Calculations on Sn2Ta4C3Ge3 in P3m1 with rev-vdW-DF2 yield an enthalpy of formation of 0.49 eV atom⁻¹. Calculations on ordered Ta0.5Nb0.5N in P-6, no. 174 with LDA (remark: doubtful: it includes the strain energy of another functional's geometry) yield an enthalpy of formation of -1.56 eV atom⁻¹. Calculations on Sn5MgO6 in P4mm with PBE+D3(BJ) yield an enthalpy of formation of -1.51 eV atom⁻¹. Measurements on SrO (Fm-3m) find a formation enthalpy of -592 kJ/mol (298 K, Kubaschewski thermochemical tables). Calculations on B1 strontium monoxide with revPBE+D3(BJ) yield an enthalpy of formation of -2.84 eV atom⁻¹. With PBE, we obtain for HfZr2RuN2 in Amm2, no. 38 (remark: doubtful: it includes the strain energy of another functional's geometry) an enthalpy of formation of -0.90 eV atom⁻¹. Calculations on ordered In0.5Ga0.5P in P3m1, no. 156 with PET-OMat-S+D3(BJ) (machine-learned potential) yield an enthalpy of formation of -0.26 eV atom⁻¹. Calculations on CrTaS2Se2 in P3m1, no. 156 with r2SCAN+rVV10 yield an enthalpy of formation of -0.78 eV atom⁻¹. With PBEsol, we obtain for MoSnS3Se in Pm, no. 6 (remark: doubtful: it includes the strain energy of another functional's geometry) an enthalpy of formation of -0.33 eV atom⁻¹.